First-principles data

| Compound | Symmetry | Case | Theory | Remark | Result | measured |
|---|---|---|---|---|---|---|
| Ge3C | R3m | (11-20) surface, 7.3 Å film | DFT-PBEsol | - | near-Fermi-level density of states (DOS, window half-width ≈ 0.2 eV) 0.232 states/eV per atom | - |
| ZnIn2GeO6 | R-3 | neutral In-on-Ge antisite, 40-atom cell | PW91 | doubtful | cell spin magnetic moment 0.159 μ_B; maximum site-projected spin moment 0.010 μ_B | - |
| Cr1 F3 | R3̄c | - | r2SCAN+rVV10 | - | maximum site-projected spin moment 2.859 μ_B | ordered moment = 3 μB (rhombohedral VF3 type, for Cr, neutron diffraction) |
| Y3ScO6 | R3 | - | AM05 | - | cell volume per atom 13.6 Å3/atom | - |
| YFe2Si2 | I4/mmm | Sb substituting for Si, 1 in 10 | AM05 | doubtful | near-Fermi-level density of states (DOS, window half-width ≈ 0.4 eV) 0.817 states/eV per atom | - |
| TiV3O8 | Immm | (001) surface, 9.8 Å film | SevenNet-0 (machine-learned potential) | - | surface energy per unit area 0.49 J/m2 | - |
| Al1 As1 Ga1 Sb1 | R3m | (112̄0)-oriented surface, film thickness 6.3 Å | PET-MAD-S 1.6 (machine-learned potential) | - | surface energy per unit area 0.69 J/m2 | - |
| YRu3B2 | P6/mmm | Ti substituting for Y, 1 in 6 | DFT-PBEsol | - | substitution energy 0.78 eV | - |
| Co1 Fe3 | Cmmm | (0 1 0)-oriented surface, film thickness 5.9 Å | DFT-PBE | - | workfunction 4.01 eV | - |
| In3Al3SbP2As3 | P31m | - | DFT (LDA) | - | electron band mass 0.04 m₀ | - |
| Cd4SSeTe2 | Cm | (010) surface, 4.4 Å film | DFT-PBE | doubtful: it includes the strain energy of another functional's geometry | surface energy per unit area 0.16 J/m2 | - |
| Ga1 P1 | R3̄m | - | DFT-PBE | - | lattice parameter along the a axis 3.883 Å; c-axis lattice parameter 19.30 Å | - |
| Al3 Ga1 In1 Sb5 | Cm | - | LAK | doubtful: it includes the strain energy of another functional's geometry | energy of mixing ΔE_mix (reference states: Ga₂Al₃Sb₅ and In₂Al₃Sb₅, both in space group Imm2) 2.261 meV per atom | - |
| FeNiB2 | P21/m | (010) surface, 6.0 Å film | DFT-PBE | doubtful | surface energy per unit area 2.95 J/m2 | - |
| TiVGe2Si2 | F222 | (110) surface, 6.3 Å film | PET-MAD-S 1.6 (machine-learned potential) | - | surface energy per unit area 1.73 J/m2 | - |
| Co1 Mo1 Si1 | F4̄3m | (1 1 0)-oriented surface, film thickness 7.8 Å | DFT-PBEsol | doubtful: it includes the strain energy of another functional's geometry | surface energy per unit area 2.15 J/m2 | - |
| Al8 Co3 | C2/m | - | DFT-r2SCAN | - | near-Fermi-level density of states (DOS, window half-width ≈ 0.4 eV) 0.357 states/eV per atom | - |
| Al6 Ta1 Ti1 | Cmmm | substitutional vanadium on the Ta site, substituted fraction x = 1/4 | DFT-r2SCAN | - | near-Fermi-level density of states (DOS, window half-width ≈ 0.4 eV) 0.308 states/eV per atom | - |
| ordered GeTe₀.₅Se₀.₅ | Pm | - | DFT-PBEsol | - | bulk modulus B0 45 GPa | GeTe0.5Se0.5 (alloy, R3m): bulk modulus = 43 GPa (synchrotron powder XRD in a diamond anvil cell) |
| zinc-blende AlSb | - | (1 1 0)-oriented surface, film thickness 13.2 Å | DFT-PBE | - | E_vac − E_CBM 4.12 eV | electron affinity = 3.65 eV (single crystal, (110) face, photoelectric threshold minus gap) |
| TiAl3-type NbGa₃ | - | (1 0 0)-oriented surface, film thickness 9.4 Å | DFT-PBEsol | - | mean nearest-neighbor separation 2.668 Å; distance between the top and bottom atomic planes of the slab 7.739 Å; shortest interatomic distance 2.593 Å | - |
| Ga3 Zr1 | I4/mmm | - | DFT-PBEsol | - | E_f -0.56 eV/atom | - |
| As5 In6 P1 | P3m1 | neutral v_{As} (site 4 of 5), pure-element reservoirs, 36-atom supercell | DFT-r2SCAN | - | formation energy E_f 2.91 eV | - |
| ordered TiSi₀.₅Ge₀.₅ | P6̄m2 | - | DFT-PBEsol | doubtful | near-Fermi-level density of states (DOS, window half-width ≈ 0.2 eV) 0.493 states/eV per atom | - |